DFT results

* triclinic NaCuZr2F11 (P-1), neutral sodium-on-zirconium antisite defect (NaZr), 30-atom simulation cell: r²SCAN+rVV10 calculated maximum bandgap in the neighbourhood of the Fermi energy 3.217 eV, calculated HOMO-LUMO energy gap ΔEHL 0.604 eV
* monoclinic PbSn3S4 (Pm), neutral tin monovacancy (VSn) (site 1 of 3), 32-atom simulation cell: HSE calculated maximum bandgap in the neighbourhood of the Fermi energy 1.032 eV, calculated HOMO-LUMO energy gap ΔEHL 0.000 eV
* Y2CN2O2 (P63/mmc), B substituting for C, 1 in 6: r²SCAN calculated maximum bandgap in the neighbourhood of the Fermi energy 4.043 eV, calculated HOMO-LUMO energy gap ΔEHL 0.000 eV
* orthorhombic HfV2MoO10 (Pmn21): MS0 calculated maximum bandgap in the neighbourhood of the Fermi energy 2.481 eV, calculated HOMO-LUMO energy gap ΔEHL 2.481 eV
* orthorhombic Cu2ZnGeS2Se2 (Fmm2), neutral copper-on-sulfur antisite defect (CuS), 40-atom simulation cell: HSE calculated maximum bandgap in the neighbourhood of the Fermi energy 0.573 eV, calculated HOMO-LUMO energy gap ΔEHL 0.573 eV, net spin magnetization integrated over the cell 1 μB, largest local spin magnetic moment μ_spin 0.140 μB; vs measured: Cu2ZnGeS2Se2 (alloy, I-4): band gap = 1.69 eV (film, external quantum efficiency edge)
* rhombohedral Pb4SSe2Te (R3m), neutral selenium-on-tellurium antisite defect (SeTe), 32-atom simulation cell: HSE (remark: doubtful: the cells may differ in a second way, such as a distortion that only some of them made, so their differences needn't come from the stated change) calculated maximum bandgap in the neighbourhood of the Fermi energy 0.802 eV, calculated HOMO-LUMO energy gap ΔEHL 0.802 eV
* La2PbI2 (R-3m), neutral I-on-Pb antisite, 35-atom cell: r²SCAN+rVV10 calculated maximum bandgap in the neighbourhood of the Fermi energy 0.533 eV, calculated HOMO-LUMO energy gap ΔEHL 0.000 eV
* Mg4Sc4Sn4PN11 (P1), middle pair: DD-r²SCANH (remark: doubtful: the cells may differ in a second way, such as a distortion that only some of them made, so their differences needn't come from the stated change) calculated maximum bandgap in the neighbourhood of the Fermi energy 3.267 eV, calculated HOMO-LUMO energy gap ΔEHL 3.267 eV
* rhombohedral Ga4Al3Sb7 (R3), zinc incorporated on the gallium sublattice (ZnGa) (site 2 of 2), 1-in-8 replacement: SOGGA calculated maximum bandgap in the neighbourhood of the Fermi energy 0.655 eV, calculated HOMO-LUMO energy gap ΔEHL 0.000 eV
* InAl3P3As (C2), neutral Al vacancy (next to 1 As and 3 P), 48-atom cell: r²SCAN calculated maximum bandgap in the neighbourhood of the Fermi energy 0.451 eV, calculated HOMO-LUMO energy gap ΔEHL 0.451 eV
* triclinic Y6RuI10 (P-1), neutral yttrium interstitial (Y_i), 34-atom simulation cell: rMS-RPBEl calculated maximum bandgap in the neighbourhood of the Fermi energy 0.304 eV, calculated HOMO-LUMO energy gap ΔEHL 0.000 eV
* orthorhombic AgAlO2, gold incorporated on the silver sublattice (AuAg), 1-in-8 replacement: PBEsol+D3(BJ) calculated maximum bandgap in the neighbourhood of the Fermi energy 1.012 eV, calculated HOMO-LUMO energy gap ΔEHL 1.012 eV; vs measured: undoped AgAlO2 (orthorhombic β, Pna21): band gap = 2.95 eV